DFT results

Compound	Symmetry	System	Method	Result	experimental value
La4Al2O	I4/mmm	-	r²SCAN	density of states within about 0.2 eV of the Fermi energy 0.687 states/eV per atom; G_Hill 22.66 GPa; aggregate Young's modulus Y (VRH) 59.67 GPa; C11 111.5 GPa; C12 36.40 GPa; C13 35.39 GPa	-
BaRhIrSn2	I-4m2	-1.2% biaxial strain in the (100) plane	GGA-PBEsol	density of states within about 0.2 eV of the Fermi energy 0.435 states/eV per atom; elastic strain energy 2.569 meV atom⁻¹; mean in-plane stress σ∥ (positive = tensile) -1.507 GPa	-
hcp Ni	-	+1.5% shear strain between [0001] and [1-100]	GGA-PBEsol	density of states within about 0.2 eV of the Fermi energy 1.965 states/eV per atom; mean magnitude of the group velocity on the Fermi surface 2.173 10⁵ m/s; spin polarisation in the vicinity of the Fermi level -83.27 %; maximum site-projected spin moment 0.704 Bohr magnetons; elastic strain energy 0.455 meV atom⁻¹; shear stress σs 0.959 GPa	unstrained Ni (Fm-3m): ordered moment 0.6 μB (for Ni, reduced to saturation at 0 K)
NbSn2Te3SSe2	Cm	-	HSE12s+SOC	density of states within about 0.2 eV of the Fermi energy 0.152 states/eV per atom	-